Formula  Symmetry  System  Method  Remark  Result  measured
Si₂Ge₃C  Imm2, orthorhombic  +1% biaxial strain parallel to (001)  MS-B86bl  -  cell volume per atom 18.2 Å³/atom  -
HfZnCuAl  F4̄3m, cubic  -  DFT-PBEsol  -  bulk elastic modulus 130 GPa  -
Zr₆Nb  R3̄, rhombohedral  -  DFT-r2SCAN  -  cell volume per atom 22.4 Å³/atom  -
LuNiSiN  P4/nmm, tetragonal  -  DFT-r2SCAN  -  D(E) averaged from about 0.2 eV below to about 0.2 eV above E_F 0.326 states/eV per atom; G_H 84.13 GPa; VRH-averaged elastic modulus E 216.6 GPa; second-order elastic constant C11 220.9 GPa; second-order elastic constant C12 130.2 GPa; second-order elastic constant C13 126.3 GPa  -
Ru₂Pt  R32, rhombohedral  -  r²SCAN+D3(BJ)+SOC  -  cell volume per atom 13.9 Å³/atom  -
In₃GaSe₃S  R3m, rhombohedral  [11̄00]–[0001] shear strain: +1.5%  PBE0  -  calculated E_gap 1.88 eV  -
Ba₂MgB₂O₆  C2/m, monoclinic  -  r²SCAN+D3(BJ)-ATM  -  cell volume per atom 12.3 Å³/atom  Ba2MgB2O6 (R-3m): volume 12.38 Å³/atom (diffraction)
CrTe₂  Cmcm, orthorhombic  -  optPBE-vdW  -  magnetization M 0.00 μB/atom  CrTe2 (P-3m1): saturation moment per atom 0.7 μB (magnetisation)
ordered Mg₀.₅Zn₀.₅O  Pmmn, orthorhombic  under 12 GPa pressure  DFT-r2SCAN  -  maximum first-shell Zn–neighbour separation r_max 2.112 angstrom; volume change -5.697 %  -
VGaF₆  R3̄, rhombohedral  keeping the NiGaF₆ lattice  WC  -  largest atomic spin magnetic moment 1.819 μ_B  -
ordered PbSe₀.₇₅Te₀.₂₅  Cmmm, orthorhombic  -  DFT-HSE06  -  cell volume per atom 30.7 Å³/atom  -
TiV3C2  P3m1  -  DFT-PBEsol  -  ρ × λ parallel to the c axis 17.03 10⁻¹⁶ Ω m²  -
Rh₃Cu₆InSn₂  C2/m, monoclinic  [010]–[100] shear strain: +1.5%  DFT-PBEsol  without LO-TO splitting  highest Γ-point phonon frequency 238 cm-1  -
GaAl2B2N5  R3m  -  DFT-HSE06  -  calculated E_gap 3.87 eV  -
ScNb₂B₆  P6/mmm, hexagonal  -  HSEsol  -  second-order elastic constant C33 483.4 GPa; second-order elastic constant C44 277.9 GPa; ν (Hill average) 0.155; longitudinal acoustic velocity (polycrystalline average) 10.22 km/s; speed of sound (shear waves, polycrystal) 6.532 km/s; Θ_D (elastic) 1023 K  -
LaTaO₄  I4₁/a, tetragonal  +3.6% biaxial strain parallel to (001)  DFT-PBEsol  -  cell volume per atom 14.4 Å³/atom  unstrained LaTaO4 (Cmc21): volume 13.61 Å³/atom (diffraction)